DFT results

Q: What does r2SCAN+U give for monoclinic Ag1 Cl6 Tl2 V1 [C2/m]?
A: The cell volume per atom is 28.0 Å^3/atom.

Task: estimate the r2SCAN result for tetragonal Cr1 Ir2 O6 [P42/mnm].
Answer: cell volume per atom 10.3 Å^3/atom

Q: What does r2SCAN+U give for triclinic As1 Br5 Mn4 [P1]?
A: The cell volume per atom is 28.8 Å^3/atom.

Q: What does r2SCAN give for LuCu5S4 [P2/m]?
A: The cell volume per atom is 16.5 Å^3/atom.

Task: estimate the r2SCAN+rVV10 result for rhombohedral Ac2 Ag1 Rb1 Se4 [R-3m].
Answer: cell volume per atom 31.4 Å^3/atom

Q: What does r2SCAN+rVV10 give for AuAt2Cl [Cm]?
A: The cell volume per atom is 34.7 Å^3/atom.

Task: estimate the r2SCAN result for orthorhombic Ca2 Cu1 Rh2 Si3 [Amm2].
Answer: cell volume per atom 17.6 Å^3/atom

Q: What does PBE give for AlB2-type BaGa2?
A: The cell volume per atom is 29.5 Å^3/atom.

Q: What does r2SCAN+rVV10 give for orthorhombic K2Al2Si3O10·2H2O [Fdd2]?
A: The cell volume per atom is 13.6 Å^3/atom.

Task: estimate the PBEsol result for monoclinic Au5 Pt17 Sr3 [C2/m].
Answer: cell volume per atom 18.2 Å^3/atom

Q: What does r2SCAN give for hexagonal Cu3 Na1 S3 [P-6m2]?
A: The cell volume per atom is 17.1 Å^3/atom.

Q: What does r2SCAN give for hexagonal Au3 Na2 Tl2 [P6/mmm]?
A: The cell volume per atom is 23.1 Å^3/atom.

Q: What does PBE give for monoclinic Ba1 F8 Lu2 [C2/m]?
A: The cell volume per atom is 14.0 Å^3/atom.

Q: What does PBE give for OsSn2 [Fm-3m]?
A: The cell volume per atom is 22.1 Å^3/atom.

Task: estimate the r2SCAN result for layered LiRhO2 [R-3m].
Answer: cell volume per atom 9.4 Å^3/atom

Task: estimate the r2SCAN result for rhombohedral Ir2 Sn3 Te3 [R-3].
Answer: cell volume per atom 26.1 Å^3/atom

Experimentally, NaRuO2 (R-3m) has a volume of 10.84 Å³/atom (diffraction).
Task: estimate the r2SCAN result for NaRuO2 [P-1] (no spin).
Answer: cell volume per atom 10.6 Å^3/atom

Q: What does r2SCAN give for monoclinic Fe2 O5 Rb6 [Cm]?
A: The cell volume per atom is 22.4 Å^3/atom.

Task: estimate the PBE result for 1H-CaAlSi.
Answer: cell volume per atom 22.4 Å^3/atom

Q: What does PBE give for tetragonal Bi1 Hf1 Mg1 [P4/nmm]?
A: The cell volume per atom is 24.4 Å^3/atom.

Task: estimate the PBE result for tetragonal Hg1 K2 Sn1 Te4 [I-42m].
Answer: cell volume per atom 36.2 Å^3/atom

Task: estimate the r2SCAN result for tetragonal Bi2 Li3 Mg1 [I-42d].
Answer: cell volume per atom 25.2 Å^3/atom

Experimentally, LiH3O2 (C2/m) has a volume of 7.59 Å³/atom (diffraction).
Task: estimate the r2SCAN+D4 result for monoclinic LiOH·H2O [Cm].
Answer: cell volume per atom 7.5 Å^3/atom

Task: estimate the PBE result for monoclinic F4 K1 Mn1 [P21/c].
Answer: cell volume per atom 15.5 Å^3/atom

Experiment gives BiBO3 (P21/c) a volume of 13.07 Å³/atom (diffraction).
Task: estimate the r2SCAN+rVV10 result for BiBO3 [R32].
Answer: cell volume per atom 13.0 Å^3/atom

Q: What does r2SCAN give for orthorhombic N1 Si1 V3 [Cmcm]?
A: The cell volume per atom is 11.2 Å^3/atom.

Q: What does r2SCAN give for Ca2MnRuGe2 [P-4m2]?
A: The cell volume per atom is 20.4 Å^3/atom.

Task: estimate the PBE result for tetragonal Al2 B1 Fe2 La1 [P4/mmm].
Answer: cell volume per atom 15.3 Å^3/atom

Q: What does r2SCAN+rVV10 give for VMoO4F2 [P21/m]?
A: The cell volume per atom is 11.9 Å^3/atom.

When Ca1 F2 (Fm-3m) is measured, the volume is 13.59 Å³/atom (diffraction).
Task: estimate the PBE result for tetragonal Ca1 F2 [I41/amd].
Answer: cell volume per atom 18.6 Å^3/atom

Q: What does r2SCAN give for KNiSn3 [Pm-3m]?
A: The cell volume per atom is 26.4 Å^3/atom.

Experiment gives B1 Cs3 P2 (C2/c) a volume of 36.78 Å³/atom (diffraction).
Task: estimate the r2SCAN result for monoclinic B1 Cs3 P2 [C2/c].
Answer: cell volume per atom 38.9 Å^3/atom